PET-OMat-S (machine-learned potential) predicts that ZrHf2C2N (C2/m) has a bulk elastic modulus of 238 GPa.
PET-OMat-S (machine-learned potential) gives Ca3SiN (Pm-3m) a bulk elastic modulus of 55 GPa.
MACE-MPA-0 (machine-learned potential) predicts that Ti2CO (R-3m) has a bulk elastic modulus of 213 GPa.
SevenNet-0 (machine-learned potential) gives VMnAlB2 (Amm2) a bulk elastic modulus of 213 GPa.
MACE-MPA-0 (machine-learned potential) gives cubic perovskite SnCaO3 a bulk elastic modulus of 150 GPa. Experimentally, SnCaO3 (Pnma) has a bulk modulus of 167.2 GPa (powder, ultrasonic interferometry).
PBE predicts that Al5InP2As3Sb (P1) has a bulk elastic modulus of 65 GPa.
PET-OMAD-S (machine-learned potential) gives Zr3HfSe7S (C2) a bulk elastic modulus of 48 GPa.
PBEsol gives L12 Cu3Al (Pm-3m) a bulk elastic modulus of 150 GPa.